compound  symmetry  system  functional  V/N [Å³/atom]  measured
Nb4S5Se3  P3m1  +1% biaxial strain in the (0001) plane  GFN1-xTB (tight binding)  16.8  -
K2TaNbO6  Amm2  -  DFT-r2SCAN  12.9  -
WMoS2Se2  P-6m2  +0.5% equibiaxial strain in (0001)  PBE+D3(BJ)  18.7  -
Li2Ni3NbO8  P63mc  -3% equibiaxial strain in (0001)  SevenNet-l3i5 (machine-learned potential)  10.0  -
ordered Ge0.5Si2.5N4  I-4  -  PET-OMat-S+D3(BJ) (machine-learned potential)  9.9  -
In5Al2SbAs6  Imm2  -  DFT-PBE  28.9  -
μ-Mo6Co7  -  -0.8% equibiaxial strain in (0001)  SevenNet-l3i5 (machine-learned potential)  12.6  unstrained Mo6Co7 (R-3m): volume 12.90 Å³/atom (diffraction)
TiWSiGe  Pmm2  -  DFT-PBEsol  14.9  -